{"formula": "Be₂SnSiP₄", "sg": "I4̄", "xc": "r2SCAN", "high-frequency dielectric constant": 9.33, "ionic dielectric constant ε_ion": 1.64, "optical index n": 3.05, "Δn": 0.046, "electronic zero-frequency reflectivity R(0)": 0.257, "optical polarizability [Å³ per formula unit]": 25.6}
{"formula": "C₁₂H₁₈", "sg": "P1̄", "xc": "r²SCAN and r²SCAN+rVV10", "high-frequency dielectric constant": 2.83, "ionic dielectric constant ε_ion": 0.09, "optical index n": 1.68, "Δn": 0.253, "electronic zero-frequency reflectivity R(0)": 0.065, "optical polarizability [Å³ per formula unit]": 20.6}
{"formula": "magnesium telluride (MgTe)", "sg": "P4₂/mnm", "xc": "r²SCAN and r²SCAN+rVV10", "high-frequency dielectric constant": 4.76, "ionic dielectric constant ε_ion": 2.26, "optical index n": 2.18, "Δn": 0.000, "electronic zero-frequency reflectivity R(0)": 0.138, "optical polarizability [Å³ per formula unit]": 9.23}
{"formula": "YAg(SO₄)₂", "sg": "P2₁/m", "xc": "r2SCAN", "high-frequency dielectric constant": 2.85, "ionic dielectric constant ε_ion": 5.06, "optical index n": 1.69, "Δn": 0.057, "electronic zero-frequency reflectivity R(0)": 0.066, "optical polarizability [Å³ per formula unit]": 14.6}
{"formula": "Zn3GaAlSe6", "sg": "R3", "xc": "r2SCAN", "high-frequency dielectric constant": 6.12, "ionic dielectric constant ε_ion": 3.11, "optical index n": 2.47, "Δn": 0.034, "electronic zero-frequency reflectivity R(0)": 0.180, "optical polarizability [Å³ per formula unit]": 39.7}
{"formula": "ZnCoF5", "sg": "C2/c", "xc": "r²SCAN+U and HSE06", "high-frequency dielectric constant": 2.58, "ionic dielectric constant ε_ion": 9.32, "optical index n": 1.61, "Δn": 0.127, "electronic zero-frequency reflectivity R(0)": 0.054, "optical polarizability [Å³ per formula unit]": 6.98}
{"formula": "SmMn(SeO₃)₂Cl", "sg": "P1̄", "xc": "r²SCAN+U and HSE06", "high-frequency dielectric constant": 3.29, "ionic dielectric constant ε_ion": 5.43, "optical index n": 1.81, "Δn": 0.030, "electronic zero-frequency reflectivity R(0)": 0.084, "optical polarizability [Å³ per formula unit]": 18.0}
{"formula": "gallium vanadate (GaVO₄)", "sg": "Cmcm", "xc": "r2SCAN", "high-frequency dielectric constant": 4.14, "ionic dielectric constant ε_ion": 6.26, "optical index n": 2.03, "Δn": 0.099, "electronic zero-frequency reflectivity R(0)": 0.116, "optical polarizability [Å³ per formula unit]": 8.39}
{"formula": "InGeF₅", "sg": "Immm", "xc": "r2SCAN", "remark": "has imaginary modes", "high-frequency dielectric constant": 2.65, "optical index n": 1.63, "Δn": 0.089, "electronic zero-frequency reflectivity R(0)": 0.057, "optical polarizability [Å³ per formula unit]": 9.73, "ωLO,max [1/cm]": 634}
{"formula": "magnesium metaphosphate (MgP₂O₆)", "sg": "C2/c", "xc": "HSE06", "high-frequency dielectric constant": 2.50, "optical index n": 1.58, "Δn": 0.043, "electronic zero-frequency reflectivity R(0)": 0.051, "optical polarizability [Å³ per formula unit]": 8.08, "lab value": "MgP2O6 (amorphous): refractive index = 1.4974 (at 546.1 nm)"}
{"formula": "magnesium cobalt sulfide (MgCo₂S₄)", "sg": "Fd3̄m", "xc": "r2SCAN", "high-frequency dielectric constant": 10.7, "ionic dielectric constant ε_ion": 1.28, "optical index n": 3.27, "Δn": 0.000, "electronic zero-frequency reflectivity R(0)": 0.283, "optical polarizability [Å³ per formula unit]": 21.2}
{"formula": "YMgAlS₄", "sg": "Imma", "xc": "HSE06", "high-frequency dielectric constant": 5.10, "optical index n": 2.26, "Δn": 0.020, "electronic zero-frequency reflectivity R(0)": 0.149, "optical polarizability [Å³ per formula unit]": 20.7}
{"formula": "CuHgSI", "sg": "Pna2₁", "xc": "HSE06", "high-frequency dielectric constant": 6.39, "optical index n": 2.53, "Δn": 0.274, "electronic zero-frequency reflectivity R(0)": 0.188, "optical polarizability [Å³ per formula unit]": 15.8}
{"formula": "MgNi₂O₃", "sg": "Immm", "xc": "r²SCAN+U and HSE06", "high-frequency dielectric constant": 4.29, "ionic dielectric constant ε_ion": 6.45, "optical index n": 2.07, "Δn": 0.058, "electronic zero-frequency reflectivity R(0)": 0.122, "optical polarizability [Å³ per formula unit]": 6.88}
{"formula": "spinel cadmium chromium sulfide", "sg": "Fd3̄m", "xc": "r²SCAN and HSE06", "high-frequency dielectric constant": 7.30, "ionic dielectric constant ε_ion": 3.01, "optical index n": 2.70, "Δn": 0.000, "electronic zero-frequency reflectivity R(0)": 0.211, "optical polarizability [Å³ per formula unit]": 22.0, "lab value": "electronic permittivity = 6.9 (295 K, far-infrared spectra), refractive index = 3.57 (spinel, at 633 nm, 298 K, ellipsometry)"}
{"formula": "BaMnB₂O₅", "sg": "P2₁/c", "xc": "HSE06", "high-frequency dielectric constant": 2.91, "optical index n": 1.70, "Δn": 0.047, "electronic zero-frequency reflectivity R(0)": 0.068, "optical polarizability [Å³ per formula unit]": 10.9}